First-principles data

SnHfSiGeO₈ (I-4, no. 82) by DFT-PBEsol → calculated bandgap 2.7 eV
Bi₂AsSbSe₃Te₃, nanosheet by revPBE → calculated bandgap 0.9 eV
SnTiS₄, nanosheet by revPBE (remark: doubtful: the gap is so narrow that the bands may be crossed or inverted) → calculated bandgap 0.1 eV
(001) lanthanum niobate surface (I4₁/a, no. 88), 8.8 Å film by DFT-PBE → calculated bandgap 3.9 eV; vs expt.: bulk LaNbO4 (monoclinic fergusonite, C2/c): band gap 4.35 eV (powder, UV-vis diffuse reflectance)
NaCuO2 (C2/m), (010) surface, 6.9 Å film by DFT-PBE → calculated bandgap 0.4 eV
(110) Ca₃BN₃ surface (P4/mmm, no. 123), 10.1 Å film by HSE06@PBE → calculated bandgap 1.8 eV
K2Zn6O7 (P42/mnm), (100) surface, 10.8 Å film by PBEsol+D3 → calculated bandgap 1.2 eV
(100) CaBa₂B₂O₆ surface (C2/m, no. 12), 4.2 Å film by DFT-PBEsol → calculated bandgap 2.2 eV